Simulation summary

CoNi (Pmma) by LDA => density of states within about 0.2 eV of the Fermi level 1.060 states/eV per atom, mean Fermi velocity 2.584 10⁵ m/s, spin polarisation near the Fermi level -71.66 %, largest spin moment on one atom 1.654 μB, magnetocrystalline anisotropy (positive for an easy axis) -0.001 meV/atom, magnetocrystalline anisotropy per volume (positive for an easy axis) -0.011 MJ/m³ [measured: Co0.5Ni0.5 (alloy, Fm-3m): magnetic anisotropy constant = -0.0108 MJ/m³ (293 K, K1; composition in %); CoNi (Fm-3m): ordered moment = 1.8 μB (for Co, neutron diffraction)]
CaAuAs (P-62m) by mBEEF => energy relative to the P-6m2 structure 85.38 meV/atom
monoclinic ordered Mg₀.₄Cd₀.₆Se₀.₂Te₀.₈ (Cm, #8) by PBEsol => volume 32 Å³ per atom
hexagonal ordered Hg₀.₅Zn₀.₅S₀.₅Se₀.₅ (P6₃mc, #186) by Stillinger-Weber (force field) => elastic constant C44 25.63 GPa, Poisson's ratio (Hill average) 0.323, longitudinal speed of sound in a polycrystal 4.077 km/s, transverse speed of sound in a polycrystal 2.083 km/s, elastic Debye temperature 240.8 K
hexagonal Pu-Ni compound PuNi₅ (P6/mmm, #191) by PBEsol => volume 13 Å³ per atom [measured: volume = 13.62 Å³/atom (diffraction)]
orthorhombic LaYO₃ (lanthanum yttrium oxide) (Imma, #74) by PET-OMat-S (machine-learned potential) => volume 16 Å³ per atom
Sr2ZrHfO6 (C2/m) by HSE06 => calculated band gap 5.4 eV
cubic Au-Cu-In compound Au₂CuIn (Fm-3m, #225) by r2SCAN-L (remark: doubtful: it includes the strain energy of another functional's geometry) => energy relative to the Pmmn structure 22.90 meV/atom
InB3N3P (Amm2) by r²SCAN => density 3.154 g/cm³, mean distance to the nearest neighbour 1.567 Å, lattice constant a 2.587 Å, lattice constant b 7.717 Å, lattice constant c 11.61 Å, mean distance from the In site to its 2 nearest neighbours 2.244 Å
tetragonal Sr₄MgSe₅ (strontium magnesium selenide) (I4/mmm, #139), on the lattice of Sr4MgS5 by TPSS => calculated smallest direct gap 1.800 eV
B8 aluminum arsenide by HSE12s => volume 18 Å³ per atom [measured: AlAs (F-43m): volume = 22.67 Å³/atom (diffraction)]
L12 Cu3Al (Pm-3m) by MACE-MPA-0 (machine-learned potential) => formation energy -0.2 eV per atom [measured: Cu3Al (phase not stated): formation enthalpy = -16.8 kcal/mol, or -0.182 eV/atom (298 K)]
Cd5S2Se3 (I4/mmm), -3.6% uniaxial strain along [001] by PBEsol => calculated band gap 0.0 eV
BaAu4Se3 (Cmcm) by MACE-MPA-0 (machine-learned potential) => formation energy -0.4 eV per atom
tetragonal Cr₂FeGaN (chromium iron gallium nitride) (P4/mmm, #123) by HSE06 (remark: doubtful) => elastic constant C44 59.88 GPa, Poisson's ratio (Hill average) 0.253, longitudinal speed of sound in a polycrystal 5.903 km/s, transverse speed of sound in a polycrystal 3.393 km/s, elastic Debye temperature 473.3 K
triclinic C₁₂H₁₂N₂Te₂ (P-1, #2) by LDA => calculated band gap 1.3 eV
tetragonal Ti₂FeIr₂CuGa₂ (P-4m2, #115), -1% biaxial strain in the (001) plane by MACE-MPA-0 (machine-learned potential) => energy relative to the unstrained cell 1.458 meV/atom, mean in-plane stress, positive in tension -1.599 GPa
cubic SbSe₂ (Pa-3, #205) by PET-MAD-S 1.6 (machine-learned potential) (remark: doubtful: it includes the strain energy of another functional's geometry) => formation energy 0.0 eV per atom
YMoN2 (R-3m) by vdW-DF-cx => calculated band gap 0.0 eV
triclinic CuMnO₂ (copper manganese oxide) (P-1, #2) by TASK => net magnetic moment 0.0 μB per atom
trigonal SrMoTeO₆ (P312, #149) by SevenNet-0 (machine-learned potential) => volume 15 Å³ per atom
monoclinic LuTaSe₄ (lutetium tantalum selenide) (P2/c, #13), at 2 GPa by PBEsol => calculated band gap 0.3 eV
sillenite-type Bi₁₂TiO₂₀ by GW (G0W0@PBEsol) => calculated band gap 3.2 eV [measured: band gap = 3.1 eV (optical absorption edge)]
La2Fe2CoPtB4 (C222), +1.5% uniaxial strain along [001] by PBEsol => density of states within about 0.2 eV of the Fermi level 0.490 states/eV per atom, energy relative to the unstrained cell 2.771 meV/atom, uniaxial stress, positive in tension 4.338 GPa
ullmannite-type IrBiSe, +1.6% uniaxial strain along [111] by PBEsol => mean electron effective mass 0.42 electron masses
LiVO3 (R-3) by HSE06 => formation energy -2.4 eV per atom
Mg5S4Te (I-4) by HSE06 => calculated band gap 3.9 eV
hexagonal Hf₆MnAsP (P-6, #174), spins ferromagnetic by optPBE-vdW (remark: doubtful) => net magnetic moment 0.1 μB per atom
rhombohedral Na₅AuAs₂ (sodium gold arsenide) (R-3m, #166) by r²SCAN => lowest optical phonon at the zone centre (negative if imaginary) 57.83 cm⁻¹
A15 V3Pt (Pm-3n), -1% uniaxial strain along [111] by PBEsol => volume 13 Å³ per atom [measured: unstrained V3Pt (Pm-3n): volume = 13.89 Å³/atom (diffraction)]
Mg2AgGaSeO3 (Cm) by SevenNet-0 (machine-learned potential) => bulk modulus 71 GPa
trigonal ordered PbSe₀.₅Te₀.₅ (P3m1, #156) by r²SCAN => volume 40 Å³ per atom